First-principles data

Compound, Space group, Case, Method, Theoretical lowest direct band-gap energy E_dir [eV], measured
monoclinic LuO₈Ta₂Y, #3, +3% uniaxial strain along [100], PBE, 4.481, -
SnHfO3, R-3, -, GW (G0W0@PBEsol), 4.599, -
fluorite cadmium fluoride, #225, at 4.5 GPa, GW (G0W0@PBE), 6.498, CdF2 (Fm-3m) at ambient pressure: smallest direct gap 8.4 eV
marcasite-type osmium diphosphide, #58, +1.6% uniaxial strain along [010], HSE03, 1.762, -
YAlO3, R32, -, HSE06, 6.042, -
monoclinic B₁₂C₂Ge, #8, "+2.4% uniaxial strain along [001], other dimensions held", HSE06@PBE, 2.994, -
tetragonal Cs₂Cu₂Se₄Ti, #132, -, r2SCANh, 2.502, -
MoO₈V₂, -, "sheet, +0.5% uniaxial strain along a shortest lattice vector", rSCAN, 2.081, -
ZnSnPAs, I212121, -, PBE0, 1.793, -
rhombohedral zinc tin nitride, #166, -, HSE06@PBE, 1.944, -
4H-silicon carbide, #186, at 9 GPa, PBE, 3.357, "SiC (3C, F-43m) at ambient pressure: smallest direct gap 6.0 eV (298 K)"
monoclinic AlAs₂In₂P, #8, at 1.5 GPa, HSE06@PBE, 1.705, -
rhombohedral aluminum carbide, #166, -1.2% uniaxial strain along [1-100], mBJ, 2.694, -
In5P4As, Imm2, -1.5% uniaxial strain along [010], PBE, 0.204, -
K2Sn2O3, I213, +0.8% biaxial strain in the (111) plane, WC, 1.121, -
cubic Al₄As₃P, #215, -, optB88-vdW, 1.613, -
SnSi2O6, C2, -, HSE03, 5.220, -
trigonal Cd₃HgS₂Se₂, #156, on the lattice of HgZn3S2Se2, HSE06, 1.536, -
orthorhombic GeHfO₈Ti₂, #25, "-3% biaxial strain in the (001) plane, other dimensions held", HSE06, 4.401, -
orthorhombic zirconium germanate, #31, -, PBE, 1.796, -
tetragonal KLaO₆Sn₂, #123, -, HSE06@PBE, 3.707, -
tetragonal N₁₁Si₆Y₃, #100, "+3% biaxial strain in the (001) plane, other dimensions held", GFN1-xTB (tight binding), 0.527, -
Ge3Si3N8, C2, +2.4% uniaxial strain along [001], PBE+D3(BJ), 3.201, -
trigonal Mo₂Se₃Te, #156, -1.2% biaxial strain in the (0001) plane, PBE+D3(BJ), 1.210, "Mo2Se3Te (alloy, P63/mmc): optical gap 1.42 eV (1 layer, photoluminescence peak)"
MoSSe, -, "sheet, -0.8% uniaxial strain in its plane, at right angles to a shortest lattice vector", HSE06@PBE, 2.315, -
monoclinic HfO₈Zr₃, #12, "-4.5% uniaxial strain along [010], other dimensions held", PBE0@PBE, 6.357, -
orthorhombic O₃Pb₂Zn, #71, -, PBE, 0.875, -
orthorhombic Al₂InN₃, #71, -, PBE+D3(BJ), 2.372, -
rhombohedral HfO₆SnZn₂, #146, -0.5% uniaxial strain along [0001], HSE06@PBE, 4.295, -
rhombohedral InO₃Sc, #148, -, PBEsol0, 5.685, -
cubic CsPbBr3, Pm-3m, -, r2SCAN, 2.058, -
rhombohedral gallium phosphide, #166, -, LDA, 1.147, "GaP (zincblende, F-43m): smallest direct gap 2.78 eV (300 K, at zone centre)"